DFT results

ordered Ta₀.₄Nb₀.₆N [Cm], +2% equibiaxial strain in (001), other strain components zero; GGA-PBE (remark: doubtful); electronic DOS in a window of about ±0.2 eV centered on the Fermi energy: 0.067 states/eV per atom
In3AlP3As [Cm]; GGA-PBEsol; volume per atom: 24.7 Å³/atom
ordered ZnS₀.₅Se₀.₅ [Pmn2₁], +0.8% biaxial strain parallel to (010); PBE+D3(BJ); strain energy per atom: 0.976 meV/atom; mean biaxial stress (tension positive): 0.956 GPa
In₂RuLi [Fm3̄m]; SevenNet-l3i5 (machine-learned potential); heat of formation: -0.16 eV/atom
SiH [P3̄m1], -1% biaxial strain parallel to (0001); PET-MAD-S 1.6+D3(BJ) (machine-learned potential); volume per atom: 16.4 Å³/atom [experiment: unstrained SiH (P-3m1): volume = 17.15 Å³/atom (diffraction)]
AgScO₂ [R3m]; mBJ (remark: doubtful); hole eff. mass (directional harmonic avg.): 3.485 m_0
InBNSb [R3m]; PBE+D3(BJ); heat of formation: 0.10 eV/atom
ordered GeSe₀.₄Te₀.₆ [R3̄m]; WC; calculated smallest valence-to-conduction band gap at the same k-point: 0.276 eV
In₅CuS₄Se₄ [Cmm2], under uniaxial strain of -1.5% in the [010] direction; GGA-PBE; strain energy per atom: 0.953 meV/atom; uniaxial tensile stress (negative in compression): -0.695 GPa
Al₂GaAuSb₄ [Cm]; LDA; electronic DOS in a window of about ±0.2 eV centered on the Fermi energy: 0.396 states/eV per atom
BN [Fmm2], under uniaxial strain of +2.4% in the [100] direction; rev-vdW-DF2; min. optical phonon freq. at Γ (imag. as negative): 746.9 cm^-1
ordered Sn₀.₅Ge₀.₅O₂ [Cmmm]; GGA-PBEsol; volume per atom: 10.8 Å³/atom
α-quartz SiO₂, -2% biaxial strain parallel to (0001); BKS (force field); min. optical phonon freq. at Γ (imag. as negative): 179.3 cm^-1
Si2SnGe [P-4m2]; r²SCAN; volume per atom: 24.2 Å³/atom
Ge₂Si [I4̄m2], +1% biaxial strain parallel to (110); LDA (remark: doubtful: the gap is so narrow that the bands may be inverted); average electron effective mass: 0.26 m_0
InGa₂P₃ [P3m1], -0.75% biaxial strain parallel to (0001); PET-OMAD-S (machine-learned potential); volume per atom: 21.6 Å³/atom
Mn₃O₄ [Fdd2], under uniaxial strain of -2.4% in the [001] direction; GGA-PBEsol; d_max from Mn to its first coordination shell: 1.987 Å; average lateral strain: 0.957 %
In2PAs [Pm]; r²SCAN; B0: 63 GPa
ordered Cd₀.₆Zn₀.₄S₀.₆Se₀.₄ [Cm], under uniaxial strain of +2.25% in the [001] direction; Stillinger-Weber (force field); volume per atom: 24.1 Å³/atom
CaCd [Pm-3m], on the lattice of SrCd; GGA-PBE; nearest-neighbor distance averaged over all atoms: 3.526 Å; mean bond length between the Ca site and its 8 nearest neighbours: 3.526 Å
Nb2Se3 [P21/m], -1% biaxial strain in the (001) plane; r²SCAN; volume per atom: 20.3 Å³/atom [experiment: unstrained Nb2Se3 (P21/m): volume = 20.02 Å³/atom (diffraction)]
WMoS4, sheet, +0.75% biaxial strain in its plane; HSEsol; E_vac − E_VBM: 6.30 eV
TiMoCo4 [F-43m]; GGA-PBEsol; volume per atom: 11.7 Å³/atom
WK₂O₄ [Fd3̄m]; GGA-PBEsol; hole eff. mass (directional harmonic avg.): 3.175 m_0
Al₄CuRh [I422], uniaxial strain ∥ [110]: +2%, transverse dimensions constant; AM05; electronic DOS in a window of about ±0.2 eV centered on the Fermi energy: 0.383 states/eV per atom; strain energy per atom: 3.459 meV/atom; uniaxial tensile stress (negative in compression): 3.844 GPa
ordered Ge₀.₅Sn₀.₅S₀.₅Te₀.₅ [P4/mmm]; LDA; volume per atom: 24.6 Å³/atom
Ni₃PtSiGe₃ [Pm], -3% biaxial strain parallel to (001); GGA-PBEsol; electronic DOS in a window of about ±0.2 eV centered on the Fermi energy: 0.351 states/eV per atom; strain energy per atom: 21.98 meV/atom; mean biaxial stress (tension positive): -8.410 GPa
double perovskite WZnSr₂O₆ [P2₁/c], +1.5% equibiaxial strain in (001), other strain components zero; WC; strain energy per atom: 5.656 meV/atom; mean biaxial stress (tension positive): 4.607 GPa
α-Sn, -1% biaxial strain parallel to (001); GGA-PBEsol; electronic DOS in a window of about ±0.2 eV centered on the Fermi energy: 0.061 states/eV per atom; strain energy per atom: 1.581 meV/atom; mean biaxial stress (tension positive): -0.629 GPa
CSi₅ [P3m1], at 3 GPa; GGA-PBEsol; electronic DOS in a window of about ±0.2 eV centered on the Fermi energy: 0.146 states/eV per atom
Ba2BiTaO6 [I4/m], +1.2% uniaxial strain along [001]; r²SCAN; calculated band gap: 3.09 eV [experiment: Ba2BiTaO6 (R-3): band gap = 3.2 eV (film, 40 nm, optical absorption)]
CrScH₂ [Pmmm], under uniaxial strain of -1% in the [001] direction; r²SCAN; net magnetic moment μ: 0.59 μ_B/atom